Computed values

Experiment gives Rb (Im-3m) a volume of 87.10 Å³/atom (5 K, diffraction). With PBEsol, at 300 K with vibrations, on the crystal relaxed again in that, we obtain for Rb (Im-3m) a volume of 92 Å^3/atom.
Experimentally, K2EuSiSe5 (P21/c) has a volume of 28.44 Å³/atom (171 K, diffraction). Calculations on K₂EuSiSe₅ (P2₁/c, monoclinic) with revPBE yield a volume of 31 Å^3/atom.
With r²SCAN, at 300 K with vibrations, we obtain for cubic Laves phase GdAl₂ a volume of 21 Å^3/atom.
Calculations on skutterudite PrRu₄P₁₂ with rVV10 yield a volume of 16 Å^3/atom.
When SrSO4 (Pnma) is measured, the volume is 12.79 Å³/atom (diffraction). With PBE0, we obtain for celestine (SrSO₄) a volume of 13 Å^3/atom.
Experimentally, Er3Al5O12 (Ia-3d) has a volume of 10.78 Å³/atom (293 K, diffraction). With vdW-DF2, we obtain for Er3Al5O12 (Ia-3d) a volume of 11 Å^3/atom.
Measurements on CuH (P63mc) find a volume of 8.36 Å³/atom (diffraction). Calculations on wurtzite CuH with BEEF-vdW yield a volume of 8 Å^3/atom.
Measurements on La2O3 (Ia-3) find a volume of 18.62 Å³/atom (diffraction). With HSE06+D3, we obtain for hexagonal La₂O₃ (P3̄m1, trigonal) a volume of 16 Å^3/atom.
With AM05, we obtain for Al₂W₃O₁₂ (aluminum tungsten oxide) (Pbcn, orthorhombic) a volume of 16 Å^3/atom.
With r²SCAN+D4, we obtain for HfAg (P4/nmm) a volume of 19 Å^3/atom.
As measured, Ni3Sn4 (C2/m) has a volume of 17.86 Å³/atom (diffraction). Calculations on Ni3Sn4 (C2/m) with HSEsol yield a volume of 17 Å^3/atom.
Measurements on Cs3Nb2AsSe11 (Cc) find a volume of 31.08 Å³/atom (diffraction). With r²SCAN+D4, we obtain for Cs3Nb2AsSe11 (Cc) a volume of 32 Å^3/atom.
As measured, KH (Fm-3m) has a volume of 23.15 Å³/atom (diffraction). With SCAN, we obtain for KH (potassium hydride) (Fm3̄m, cubic) a volume of 22 Å^3/atom.
Calculations on LaAgSb₂ (lanthanum silver antimonide) (P4/nmm, tetragonal) with DFT (r2SCAN) yield a volume of 27 Å^3/atom.
When NdVO4 (I41/amd) is measured, the volume is 14.39 Å³/atom (diffraction). Calculations on wakefieldite-(Nd) (NdVO₄) with HSE06+D3 yield a volume of 14 Å^3/atom.
In experiments on Ba3InS4Cl (I4/mcm), the volume is 27.93 Å³/atom (296 K, diffraction). With revPBE+D3, we obtain for Ba₃InS₄Cl (I4/mcm, tetragonal) a volume of 27 Å^3/atom.
Experimentally, AlO(OH) (Pmn21) has a volume of 7.05 Å³/atom (diffraction). With DFT (LDA), we obtain for AlO(OH) (Pmn21) a volume of 7 Å^3/atom.
Measurements on Cd3As2 (I41/acd) find a volume of 25.36 Å³/atom (100 K, diffraction). Calculations on α-Cd₃As₂ (I4₁/acd, tetragonal) with r²SCAN+D3 yield a volume of 25 Å^3/atom.
Experimentally, RbAuCl4 (C2/c) has a volume of 29.33 Å³/atom (diffraction). Calculations on RbAuCl₄ (rubidium gold chloride) (C2/c, monoclinic) with BLYP yield a volume of 36 Å^3/atom.
As measured, AgCl (Fm-3m) has a volume of 21.33 Å³/atom (diffraction). With PET-MAD (a learned potential that was trained on r²SCAN), at its own relaxed structure and not DFT's, we obtain for rock-salt AgCl a volume of 21 Å^3/atom.
Calculations on CeNiC₂ (cerium nickel carbide) (Amm2, orthorhombic) with vdW-DF2 yield a volume of 14 Å^3/atom.
Measurements on BaYb2CuO5 (Pnma) find a volume of 13.28 Å³/atom (diffraction). Calculations on BaYb₂CuO₅ (barium ytterbium copper oxide) (Pnma, orthorhombic) with PBE+D3 yield a volume of 13 Å^3/atom.
As measured, LaCuO2 (R-3m) has a volume of 18.10 Å³/atom (diffraction). With PBE0, we obtain for delafossite LaCuO₂ (R3̄m, rhombohedral) a volume of 18 Å^3/atom.
In the lab, NaNiO2 (C2/m) shows a volume of 9.98 Å³/atom (diffraction). With revTPSS, we obtain for monoclinic NaNiO₂ a volume of 10 Å^3/atom.
Measurements on TaAl3 (I4/mmm) find a volume of 15.75 Å³/atom (293 K, diffraction). Calculations on D022 TaAl₃ (I4/mmm, tetragonal) with revPBE yield a volume of 16 Å^3/atom.
In experiments on SbSBr (Pnma), the volume is 26.18 Å³/atom (diffraction). Calculations on SbSBr (Pnma) with PBE+D3 yield a volume of 26 Å^3/atom.
Measurements on Co2SiO4 (Pnma) find a volume of 10.57 Å³/atom (diffraction). With DFT (LDA), we obtain for Co₂SiO₄ (Pnma, orthorhombic) a volume of 10 Å^3/atom.
Experimentally, VB2 (P6/mmm) has a volume of 7.93 Å³/atom (295 K, diffraction). Calculations on AlB2-type VB₂ with r²SCAN+D4 yield a volume of 8 Å^3/atom.
In the lab, BeSiN2 (Pna21) shows a volume of 8.36 Å³/atom (diffraction). With vdW-DF3-opt2, we obtain for wurtzite-derived BeSiN₂ a volume of 8 Å^3/atom.
Measurements on PrNi5 (P6/mmm) find a volume of 14.12 Å³/atom (diffraction). Calculations on the Pr-Ni compound PrNi₅ (P6/mmm, hexagonal) with revTPSS yield a volume of 14 Å^3/atom.
As measured, PbCrO4 (P21/c) has a volume of 14.62 Å³/atom (diffraction). With r²SCAN+rVV10, we obtain for crocoite (PbCrO₄) a volume of 14 Å^3/atom.
Measurements on AgBr (Fm-3m) find a volume of 24.07 Å³/atom (diffraction). Calculations on rock-salt AgBr (Fm3̄m, cubic) with BLYP yield a volume of 27 Å^3/atom.